formula  symmetry  method  result  measured
wolframite-type TaInO4  -  DFT (PBE)  bulk elastic modulus 168 GPa  bulk modulus 179 GPa (powder, X-ray diffraction under pressure)
monoclinic VLaO4  -  B3LYP  calculated lowest direct bandgap 5.53 eV  -
beta-RuP4  P-1  optB86b-vdW  volume per atom 15.7 A^3/atom  volume 15.44 Å³/atom (diffraction)
gamma-CuBr  F-43m, no. 216  PBE+D3  elastic constant C33 58.4 GPa; elastic constant C44 16.2 GPa; elastic constant C66 16.2 GPa  C44 14.7 GPa